DFT results

AgMnF6 [No. 148], using the ReAgF6 cell parameters; DFT-PBEsol; magnetic moment: 0.25 μB per atom
Ir2SrO6 [No. 162], [11-20]–[1-100] shear strain: +1.8%; DFT-HSE06; magnetic moment: 0.00 μB per atom
MnBa2O3 [No. 71]; DFT-PBEsol; magnetic moment: 0.54 μB per atom
HgNiPt4 [No. 123]; DFT-r2SCAN (remark: doubtful); magnetic moment: 0.29 μB per atom
TiY2LaO [No. 123], using the LaY2ZrO cell parameters; DFT (LDA); magnetic moment: 0.00 μB per atom
BiFe2SbO8 [No. 71]; r2SCAN+rVV10 (remark: not the ground state); magnetic moment: 0.83 μB per atom
VFe2ScN [P4/mmm]; DFT-r2SCAN; magnetic moment: 0.22 μB per atom
Sn3FeCo2 [No. 65]; DFT-PBEsol (remark: not the ground state); magnetic moment: 0.24 μB per atom
manganese disulfide [No. 166]; DFT (LDA); magnetic moment: 0.71 μB per atom
Au5Mn [No. 189]; vdW-DF-cx; magnetic moment: 0.71 μB per atom
Mn2CoGa [F-43m], +3.6% biaxial strain in the (001) plane; DFT-PBEsol (remark: doubtful); magnetic moment: 0.50 μB per atom; vs measured: unstrained Mn2CoGa (F-43m): saturation moment per atom = 0.495 μB (polycrystal, 5 K, SQUID)
Sr2AgAuCo2Si4 [C222]; DFT-r2SCAN; magnetic moment: 0.31 μB per atom
cubic tetranickel nitride, under biaxial strain of +2.4% in the (001) plane, other dimensions fixed; SCAN (remark: doubtful: the cells may be in different spin or electronic states, so their differences needn't come from the stated change); magnetic moment: 0.37 μB per atom
GaFe3Si2 [No. 191], under biaxial strain of +0.8% in the (0001) plane; HSE03; magnetic moment: 0.00 μB per atom
B2 MnNi [No. 221], uniaxial strain ε = +1.5% along [111]; HISS; magnetic moment: 2.50 μB per atom
Co2SrAs2 [No. 139]; BEEF-vdW; magnetic moment: 0.24 μB per atom